First-principles data

compound & symmetry & system & functional & remark & result & measured \\
\hline
TiSTe & P3m1, #156 & ε_biax = +2.4% in the (0001) plane & r2SCAN+D3(BJ) & - & a 3.668 Å; lattice parameter c 18.65 Å; theoretical density 4.758 g cm⁻³; mean nearest-neighbor separation 2.548 Å; d_min(Te–first shell) 2.802 Å; maximum distance from Te to its first-shell neighbors 2.804 Å & - \\
InGa₄N₂As₃ & R3m, #160 & +1.2% strain applied along the [11-20] axis & DFT-PBEsol & - & a 3.724 Å; lattice parameter c 46.90 Å; theoretical density 5.673 g cm⁻³; mean nearest-neighbor separation 2.212 Å; d_min(Ga–first shell) 1.928 Å; maximum distance from Ga to its first-shell neighbors 2.464 Å & - \\
wurtz-kesterite Ag₂FeSiS₄ & - & magnetic configuration: parallel & DFT-PBEsol & - & a 6.347 Å; b 6.503 Å; lattice parameter c 9.965 Å; theoretical density 4.469 g cm⁻³; mean nearest-neighbor separation 2.244 Å & Ag2FeSiS4 (monoclinic): density 4.242 g/cm³ (single crystal, calculated from X-ray cell) \\
LaAu₆Si₂ & P4/mmm, #123 & ε_biax = +1.6% in the (001) plane & DFT (r2SCAN) & - & a 4.514 Å; lattice parameter c 8.349 Å; theoretical density 13.44 g cm⁻³; mean nearest-neighbor separation 2.666 Å; d_min(La–first shell) 3.245 Å; maximum distance from La to its first-shell neighbors 3.414 Å & - \\
C₂₈H₃₂CdO₉ & C2, #5 & - & r2SCAN+D3(BJ) & - & a 29.68 Å; b 5.629 Å; lattice parameter c 7.625 Å; theoretical density 1.635 g cm⁻³; mean nearest-neighbor separation 1.146 Å; interaxial angle β in the conventional cell 94.83 ° & a = 28.998, b = 5.76, c = 8.162 Å (295 K, X-ray diffraction, on the paper's own axes) \\
ytterbium diiodide (YbI₂) & Pnma, #62 & - & DFT-PBEsol & doubtful & a 11.90 Å; b 4.523 Å; lattice parameter c 8.027 Å & - \\
As4Te3S3 & Cm & - & rev-vdW-DF2 & - & a 13.56 Å; b 3.841 Å; lattice parameter c 9.671 Å; theoretical density 5.164 g cm⁻³; mean nearest-neighbor separation 2.510 Å; interaxial angle β in the conventional cell 96.19 ° & - \\
K₂Li₂HfS₄ & C2/m, #12 & - & hybrid DFT (HSE06) & - & a 14.34 Å; b 3.865 Å; lattice parameter c 7.420 Å; theoretical density 3.432 g cm⁻³; mean nearest-neighbor separation 2.567 Å; interaxial angle β in the conventional cell 110.2 ° & - \\